Compound & Symmetry & Case & Method & Remark & Result & experiment \\
\hline
Zr15WO9N16 & R3 & (10-11) surface & r²SCAN & - & surface formation energy 1.60 J m-2 & - \\
Mo3S4 & R-3 & - & r²SCAN & - & heat of formation -0.79 eV atom⁻¹ & - \\
InCuTeS & Cc & - & r2SCAN+rVV10 & - & D$_{calc}$ 5.60 g/cm^3; E$_{hull}$ (compound itself excluded from the hull) 24 meV atom⁻¹; cohesive energy 3.53 eV atom⁻¹ & - \\
OsAsP & P2$_{1}$2$_{1}$2$_{1}$ & - & HSE & - & calculated minimum direct band gap 1.70 eV; calculated SOC-corrected band gap 1.25 eV & - \\
NaCl-type BaO(100) slab & - & - & r2SCAN+rVV10 & - & ionization energy 3.23 eV & BaO (Fm-3m): ionisation energy = 5 eV (photoemission threshold) \\
K2SeCl4 & I4/mmm & (100) surface & r2SCAN+rVV10 & - & surface formation energy 0.25 J m-2 & - \\
ScYLaSrO$_{5}$Cl & P4/nmm & - & HSE & - & calculated bandgap energy 5.34 eV & - \\
Ba2ZnTaO6 & Fm-3m & (210) surface & r²SCAN & - & workfunction 5.43 eV & - \\
Al$_{2}$InP$_{3}$ & Cmc2$_{1}$ & - & HSE & - & calculated minimum direct band gap 2.76 eV & - \\
Mn4AlB5 & Cmcm & element: Al & r²SCAN & - & γ (most stable face and termination) 1.82 J m-2; work function of the most stable termination of the lowest-energy surface 4.00 eV & - \\
Pd2Si & I4/mmm & - & r²SCAN & - & average volume per atom 15.3 Å³ per atom & Pd2Si (P-62m): volume = 13.94 Å³/atom (diffraction) \\
PdMg$_{2}$O$_{4}$ & Imma & - & DD-RSH-CAM with spin-orbit coupling & - & calculated energy by which the lowest direct gap exceeds the band gap with the DD-RSH-CAM functional 0.00 eV & - \\
Ti$_{4}$Sr$_{4}$CN$_{7}$ & P$\bar{4}$2m & - & r²SCAN & the magnetic order is undecided & net magnetization 0.00 μB per atom & - \\
AgBa$_{24}$N$_{8}$F$_{23}$ & P1 & - & r2SCANh & - & calculated bandgap energy 1.88 eV & - \\
CaSrBN$_{2}$Cl & P2$_{1}$/m & - & r²SCAN & - & bulk elastic modulus 55 GPa & - \\
IrRhSb(101) slab & Pnma & - & r²SCAN & - & surface formation energy 1.16 J m-2 & - \\
In2Ga2O3(AsO4)2 & P321 & - & G0W0@r2SCAN & - & calculated QP gap at the G0W0 level 3.52 eV & - \\
Pd$_{9}$Rb$_{3}$Ge$_{4}$Si$_{2}$ & Imma & - & r²SCAN & - & modulus of elasticity in shear 37 GPa; Young's modulus (Y) 99 GPa & - \\
HgCu$_{2}$SiTe$_{3}$Se & Cm & - & HSE & - & calculated minimum direct band gap 0.81 eV; calculated SOC-corrected band gap 0.56 eV & - \\
V$_{19}$S$_{36}$ & P1 & - & r²SCAN & - & E$_{hull}$ (compound itself excluded from the hull) 24 meV atom⁻¹ & - \\
Sr3CuNb2O9 & C2/m & (10-1) surface & r2SCAN+U+rVV10 & - & ionization energy 5.43 eV & - \\
Ti2Ru4SnGe & P4/mmm & (112) surface & r²SCAN & - & workfunction 4.37 eV & - \\
CaMnB$_{2}$O$_{6}$ & R$\bar{3}$ & - & HSE & - & calculated bandgap energy 3.85 eV & - \\
PdMnGe & Ima2 & - & r²SCAN & - & net magnetization 1.25 μB per atom & PdMnGe (P-62m): saturation moment per atom = 1.167 μB (powder, 6 K, saturation magnetization) \\